Computed values

rVV10 gives MgSnSeTe in P63mc, #186 a ΔHf of -0.65 eV per atom.

r2SCAN-L gives LiYCu4 in F-43m a ΔHf of -0.19 eV per atom.

MACE-MPA-0 (machine-learned potential) predicts that In4NP3 in P3m1, #156 has a ΔHf of -0.06 eV per atom.

PET-OMAD-S (machine-learned potential) gives AlGa7Sb8 in R3m, #160 a ΔHf of -0.12 eV per atom.

PET-OMat-S (machine-learned potential) gives Sr2BeAs2 in Cmc21 a ΔHf of -0.88 eV per atom.

WC predicts that NbTaSb2O10 in Amm2, #38 has a ΔHf of -1.89 eV per atom.

DFT-r2SCAN gives PtMoNb6 in Pm-3, #200 a ΔHf of -0.24 eV per atom.

vdW-DF-cx predicts that Au3Mg2Sb in P-3m1, #164 has a ΔHf of -0.36 eV per atom.

DFT (LDA) predicts that CaSrBa2S4 in Cmmm, #65 has a ΔHf of -2.40 eV per atom.

DFT-HSE06 predicts that Ga2ZnSe3S in Cm, #8 has a ΔHf of -0.79 eV per atom.

optB88-vdW gives GaPtTi in P63/mmc, #194 a ΔHf of -0.81 eV per atom.

In experiments on CrSi2 (P6222), the formation enthalpy is -23.1 kcal/mol, or -0.334 eV/atom (298 K). rev-vdW-DF2 gives CrSi2 (chromium disilicide) in Fddd, #70 a ΔHf of -0.29 eV per atom.

DFT-r2SCAN predicts that CdAlPSe in R3m has a ΔHf of -0.69 eV per atom.

DFT-PBEsol predicts that GaNiTi in P-62m, #189 has a ΔHf of -0.60 eV per atom.

DFT-PBEsol predicts that Ba2Zn2SiGa in P-6m2, #187 has a ΔHf of -0.35 eV per atom.

DFT-PBEsol gives AuPtNb2 in Cmmm, #65 a ΔHf of -0.41 eV per atom.

MS2 gives Sn4CGe3 in P-4m2, #115 (remark: doubtful: it includes the strain energy of another functional's geometry) a ΔHf of 0.38 eV per atom.

TPSS gives InYI4 in C2/m, #12 (remark: doubtful: it includes the strain energy of another functional's geometry) a ΔHf of -1.20 eV per atom.

DFT (LDA) predicts that Cd5SSeTe3 in R3m (remark: doubtful: it includes the strain energy of another functional's geometry) has a ΔHf of -0.40 eV per atom.

DFT-r2SCAN predicts that MgZnS2 in P-4m2 has a ΔHf of -1.30 eV per atom.

DFT-HSE06 predicts that Al3Ca in Fm-3m, #225 (remark: doubtful: it includes the strain energy of another functional's geometry) has a ΔHf of 0.04 eV per atom.

DFT-r2SCAN gives CuMoCa2N2 in Pmmm, #47 a ΔHf of -0.38 eV per atom.

DFT-PBEsol gives CdAg2GeSe2S2 in P1, #1 a ΔHf of -0.31 eV per atom.

optPBE-vdW gives In2PdBa in Cmcm, #63 a ΔHf of -0.57 eV per atom.

DFT-PBEsol predicts that PdPtCo2Si2 in P4mm, #99 has a ΔHf of -0.61 eV per atom.

RPA@r2SCAN gives InPO2 in R-3m, #166 a ΔHf of -1.01 eV per atom.

HSE06+D3(BJ) predicts that Sn2TiHfS4Se4 in P1, #1 has a ΔHf of -0.98 eV per atom.

DFT-PBEsol predicts that ScGe2SbSe4S in Cm, #8 has a ΔHf of -0.64 eV per atom.

Experimentally, TiRu (Pm-3m) has a formation enthalpy of -0.798 eV per atom (by calorimetry). PET-OMat-S (machine-learned potential) predicts that TiRu in P4/mmm has a ΔHf of -0.75 eV per atom.

DFT-r2SCAN predicts that Ti2PtPd in P4/mmm has a ΔHf of -0.76 eV per atom.

DFT (LDA) gives MgAs2 in Pna21, #33 (remark: doubtful: it includes the strain energy of another functional's geometry) a ΔHf of -0.24 eV per atom.

RPA@r2SCAN predicts that Hf2ZrCN2 in P3m1 has a ΔHf of -1.59 eV per atom.